First-principles data

DD-r2SCANH+SOC run on gallium vanadate (GaVO4) in P2/c, #13, keeping the GaTaO4 lattice finished: calculated Eg^dir = 3.095 eV
DFT (LDA) run on Sn2Ge2STe3 in R3m, #160, (0001) in-plane biaxial strain of +3% finished: calculated Eg^dir = 0.278 eV
DSH run on aluminum nitride (AlN) in R3m, #160 finished: calculated Eg^dir = 6.474 eV [experiment: AlN (F-43m): smallest direct gap = 5.93 eV (film, spectroscopic ellipsometry)]
AM05 run on InAl2NP2 in Imm2 finished: calculated Eg^dir = 0.893 eV
DFT (r2SCAN) run on InGa3AlP5 in R3m finished: calculated Eg^dir = 1.562 eV
r2SCAN+D4 run on H3BOF4 in P-1, at 4.5 GPa finished: calculated Eg^dir = 9.375 eV
hybrid DFT (HSE06) run on K2Li2SnTe4 in Fmm2, #42, (001) in-plane biaxial strain of +3.6% finished: calculated Eg^dir = 2.080 eV
r2SCAN50 run on GaAlAsSb in Pmm2, #25, under an applied pressure of 3 GPa finished: calculated Eg^dir = 3.175 eV
hybrid DFT (HSE06) run on Al2CS in I-42d, #122 finished: calculated Eg^dir = 2.531 eV
LC-ωPBE run on Y2C3N6 in C2/m, #12 finished: calculated Eg^dir = 8.967 eV
DFT (PBEsol) run on MgCd4S5 in I-4m2, #119 finished: calculated Eg^dir = 1.346 eV
HSE06+D3(BJ) run on CeNI in P4/nmm finished: calculated Eg^dir = 2.236 eV
AM05 run on Zn2Cd2Se3Te in Pm, #6 finished: calculated Eg^dir = 0.319 eV
HSE06+D3 run on AuS2Cl in C222_1, #20, keeping the AuS2Br lattice finished: calculated Eg^dir = 1.976 eV
hybrid DFT (HSE06) run on alpha-silver gallium oxide in R-3m, #166, uniaxial [0001] strain of -1% finished: calculated Eg^dir = 3.565 eV [experiment: unstrained AgGaO2 (Pna21): band gap = 2.2 eV (powder)]
PBEsol+D3(BJ) run on Ca2MgSbBi in Cmc21 finished: calculated Eg^dir = 0.683 eV